Simulation summary

Task: estimate the r²SCAN result for hcp Mn (remark: without LO-TO splitting).
Answer: highest-frequency Γ mode without LO–TO splitting 125 cm^-1

Task: estimate the PET-OMAD-S+D3(BJ) (machine-learned potential) result for Cs2HF [R-3m] (+2.4% strain along the [0001] axis, no transverse cell relaxation) (remark: without LO-TO splitting).
Answer: highest-frequency Γ mode without LO–TO splitting 618 cm^-1

Q: What does LDA give for GeSi2 [I-4m2] (remark: without LO-TO splitting)?
A: The highest-frequency Γ mode without LO–TO splitting is 481 cm^-1.

Q: What does PBEsol give for cubic diamond (C) (+4.5% strain along the [001] axis, no transverse cell relaxation) (remark: without LO-TO splitting)?
A: The highest-frequency Γ mode without LO–TO splitting is 1257 cm^-1.
Measurements on unstrained C (diamond, Fd-3m) find a highest zone-centre phonon of 1333 cm⁻¹ (single crystal, confocal micro-Raman).

Q: What does PET-OMat-S (machine-learned potential) give for Mn2GeMoO7 [Cm] (remark: without LO-TO splitting)?
A: The highest-frequency Γ mode without LO–TO splitting is 867 cm^-1.

Q: What does SevenNet-0 (machine-learned potential) give for GeSb2S4 [I-4m2] (remark: without LO-TO splitting)?
A: The highest-frequency Γ mode without LO–TO splitting is 214 cm^-1.

Q: What does SevenNet-0 (machine-learned potential) give for K2AgCoF6 [Fm-3m] (remark: without LO-TO splitting)?
A: The highest-frequency Γ mode without LO–TO splitting is 435 cm^-1.

Task: estimate the MACE-MPA-0 (machine-learned potential) result for BaTiO2S [P4/mmm] (remark: without LO-TO splitting).
Answer: highest-frequency Γ mode without LO–TO splitting 350 cm^-1

Q: What does PBE give for GeSi5 [Imm2] (remark: without LO-TO splitting)?
A: The highest-frequency Γ mode without LO–TO splitting is 498 cm^-1.

Q: What does PET-OMAD-S (machine-learned potential) give for a nanosheet of ScSbSeTe2 (in-plane εxx = εyy = +2.4%) (remark: without LO-TO splitting)?
A: The highest-frequency Γ mode without LO–TO splitting is 237 cm^-1.

Q: What does MACE-MPA-0 (machine-learned potential) give for Na2CdSnO4 [P-6m2] (remark: without LO-TO splitting)?
A: The highest-frequency Γ mode without LO–TO splitting is 613 cm^-1.

Q: What does PBEsol give for C15 CaAl2 [Fd-3m] (remark: without LO-TO splitting)?
A: The highest-frequency Γ mode without LO–TO splitting is 360 cm^-1.

Task: estimate the MACE-MPA-0 (machine-learned potential) result for Nb5C2N3 [R-3m] (remark: without LO-TO splitting).
Answer: highest-frequency Γ mode without LO–TO splitting 533 cm^-1

Q: What does PET-OMAD-S (machine-learned potential) give for Ga2AlAs2Sb [Imm2] (-2.25% uniaxial strain along [100]) (remark: without LO-TO splitting)?
A: The highest-frequency Γ mode without LO–TO splitting is 356 cm^-1.

Q: What does PBEsol give for hcp Ag (ε_biax = +2.4% in the (10-10) plane, all other strains zero) (remark: without LO-TO splitting)?
A: The highest-frequency Γ mode without LO–TO splitting is 151 cm^-1.

Q: What does MACE-MPA-0 (machine-learned potential) give for MgZn3Se4 [Pmm2] (remark: without LO-TO splitting)?
A: The highest-frequency Γ mode without LO–TO splitting is 279 cm^-1.